Simulation summary

* In4WO5 (indium tungsten oxide) in P21: r2SCAN computed band-gap energy 0.00 eV
* CuAgBi intermetallic in P1: r²SCAN+rVV10 E_f 0.04 eV per atom
* PbCuO2 (lead copper oxide) in Imma: r²SCAN+U maximum magnetic moment on an individual atom 0.62 Bohr magnetons, spontaneous magnetization 0.00 T, energy gain of the FM state over the most stable alternative spin configuration -62 meV per magnetic atom
* L21 MnFe2Si: r2SCAN net magnetic moment μ 0.00 μ_B/atom; vs lab value: saturation moment per atom 0.4625 μB (2 K, spontaneous magnetization)
* MgMoCo in Imma: r2SCAN maximum magnetic moment on an individual atom 1.41 Bohr magnetons, spontaneous magnetization 0.00 T, absolute spin polarisation at the Fermi level 0.00 %, energy gain of the FM state over the most stable alternative spin configuration -31 meV per magnetic atom
* tin(IV) fluoride (SnF4) in I4/mmm: r2SCAN G 41 GPa, Young's modulus 98 GPa
* TiVAs2 (titanium vanadium arsenide) in P21/m, (001) surface: PBEsol E_vac − E_F 4.60 eV
* CuSeS3 in P21: r²SCAN+rVV10 E_f -0.09 eV per atom